Q: What does r²SCAN+rVV10 give for N substituting for C (site 1 of 6) in HfTaC2 (space group Cm) (8.33% N)?
A: The electronic DOS in a window of about ±0.4 eV centered on the Fermi energy is 0.254 states/eV per atom.

Task: estimate the PBE+D3(BJ) result for a neutral Nb-on-Mo antisite (site 1 of 2) in NbWMo2S8 (space group P1) (24-atom cell) (remark: doubtful).
Answer: electronic DOS in a window of about ±0.4 eV centered on the Fermi energy 0.303 states/eV per atom

Task: estimate the DFT-PBE result for Bi$_{2}$O$_{2}$Te (space group I4/mmm, tetragonal).
Answer: electronic DOS in a window of about ±0.4 eV centered on the Fermi energy 0.062 states/eV per atom

Q: What does DFT-r2SCAN give for fcc Al?
A: The electronic DOS in a window of about ±0.4 eV centered on the Fermi energy is 0.361 states/eV per atom.

Q: What does DFT-r2SCAN give for Au2PbPSb (space group Amm2)?
A: The electronic DOS in a window of about ±0.4 eV centered on the Fermi energy is 0.347 states/eV per atom.

Task: estimate the DFT-PBE result for NiAl2In (space group P2/m).
Answer: electronic DOS in a window of about ±0.4 eV centered on the Fermi energy 0.358 states/eV per atom and NiAl$_{3}$–NiIn$_{3}$ mixing energy (R$\bar{3}$m endmembers as reference) 141.6 meV per atom

Task: estimate the AM05 result for Sb substituting for Sn (site 2 of 2) in Sn2Si3Ge5 (space group Cm) (1 in 6).
Answer: electronic DOS in a window of about ±0.4 eV centered on the Fermi energy 0.160 states/eV per atom

Task: estimate the DFT-PBE result for half-Heusler AuMnSn.
Answer: electronic DOS in a window of about ±0.4 eV centered on the Fermi energy 0.298 states/eV per atom, near-E$_{F}$ spin polarization 35.10 % and maximum atom-resolved spin moment 4.018 μ_B
Experiment gives it an ordered moment of 3.8 μB (for Mn).

Task: estimate the DFT-PBEsol result for substitutional antimony on the silicon site (Sb$_\text{Si}$) (site 3 of 3) in VSi$_{5}$C$_{6}$ (space group P$\bar{4}$m2, tetragonal) (doped with 10% antimony).
Answer: electronic DOS in a window of about ±0.4 eV centered on the Fermi energy 0.253 states/eV per atom, near-E$_{F}$ spin polarization 7.19 %, total magnetic moment per cell 0.304 μ_B and maximum atom-resolved spin moment 0.129 μ_B

Task: estimate the DFT-r2SCAN result for substitutional potassium on the lanthanum site (K$_\text{La}$) in LaVGe$_{3}$ (space group P6$_{3}$/mmc, hexagonal) (site fraction 1/6).
Answer: electronic DOS in a window of about ±0.4 eV centered on the Fermi energy 0.421 states/eV per atom

Task: estimate the DFT-r2SCAN result for YTaMo$_{2}$W$_{2}$ (space group Imm2, orthorhombic).
Answer: electronic DOS in a window of about ±0.4 eV centered on the Fermi energy 0.481 states/eV per atom

Q: What does DFT-PBE give for a neutral Au-on-Zn antisite (next to 2 Al, 4 Au and 4 Zn) in Au4Al5Zn3 (space group P-42m) (24-atom cell)?
A: The electronic DOS in a window of about ±0.4 eV centered on the Fermi energy is 0.338 states/eV per atom.

Q: What does DFT-PBEsol give for HfZr$_{3}$TiN$_{5}$ (space group Imm2, orthorhombic)?
A: The electronic DOS in a window of about ±0.4 eV centered on the Fermi energy is 0.353 states/eV per atom and the HfZr$_{4}$N$_{5}$–HfTi$_{4}$N$_{5}$ mixing energy (Immm endmembers as reference) is 23.78 meV per atom.

Q: What does PBE+D3 give for Si$_{7}$C (space group P$\bar{4}$3m, cubic)?
A: The electronic DOS in a window of about ±0.4 eV centered on the Fermi energy is 0.086 states/eV per atom.

Task: estimate the DFT-r2SCAN result for a neutral hafnium-on-tantalum antisite (Hf$_\text{Ta}$) in HfTa$_{3}$C$_{4}$ (space group Pm$\bar{3}$m, cubic) (32 atoms per supercell) (remark: doubtful).
Answer: electronic DOS in a window of about ±0.4 eV centered on the Fermi energy 0.288 states/eV per atom

Task: estimate the PBE+D3(BJ) result for Zr2SSeTe2 (space group P3m1).
Answer: electronic DOS in a window of about ±0.4 eV centered on the Fermi energy 0.433 states/eV per atom

Q: What does DFT-PBEsol give for a neutral As interstitial in In2NAs (space group P-4m2) (32-atom cell)?
A: The electronic DOS in a window of about ±0.4 eV centered on the Fermi energy is 0.112 states/eV per atom.

Q: What does WC give for CoCu4 (space group C2/m)?
A: The electronic DOS in a window of about ±0.4 eV centered on the Fermi energy is 0.699 states/eV per atom, the near-E$_{F}$ spin polarization is -51.31 % and the maximum atom-resolved spin moment is 1.402 μ_B.

Q: What does DFT-r2SCAN give for In substituting for Ge (site 6 of 6) in Sn2Ge3 (space group Cm) (1 in 18)?
A: The electronic DOS in a window of about ±0.4 eV centered on the Fermi energy is 0.120 states/eV per atom.

Q: What does GFN1-xTB (tight binding) give for substitutional antimony on the sulfur site (Sb$_\text{S}$) in NbWS$_{2}$Se$_{2}$ (space group P$\bar{6}$m2, hexagonal) (doped with 12.5% antimony) (remark: doubtful: it relaxed to a cell whose proportions differ from the given one's by over 8%)?
A: The electronic DOS in a window of about ±0.4 eV centered on the Fermi energy is 0.457 states/eV per atom.

Q: What does DFT-PBEsol give for TiNb$_{3}$C$_{4}$ (space group Pm$\bar{3}$m, cubic)?
A: The electronic DOS in a window of about ±0.4 eV centered on the Fermi energy is 0.341 states/eV per atom and the TiC–NbC mixing energy (Fm$\bar{3}$m endmembers as reference) is -16.97 meV per atom.

Q: What does DFT-r2SCAN give for N substituting for C in Hf2CSn MAX phase (space group P63/mmc) (1 in 8) (remark: doubtful)?
A: The electronic DOS in a window of about ±0.4 eV centered on the Fermi energy is 0.305 states/eV per atom.

Task: estimate the DFT-r2SCAN result for a neutral cesium interstitial (Cs$_\text{i}$) in vacancy-ordered double perovskite Cs$_{2}$MoCl$_{6}$ (space group Fm$\bar{3}$m, cubic) (36 atoms per supercell) (remark: doubtful).
Answer: electronic DOS in a window of about ±0.4 eV centered on the Fermi energy 0.281 states/eV per atom and near-E$_{F}$ spin polarization 99.98 %

Q: What does DFT-PBEsol give for a neutral hydrogen interstitial (H$_\text{i}$) in ordered CdS$_{0.5}$Se$_{0.5}$ (space group R$\bar{3}$m, rhombohedral) (28 atoms per supercell)?
A: The electronic DOS in a window of about ±0.4 eV centered on the Fermi energy is 0.075 states/eV per atom.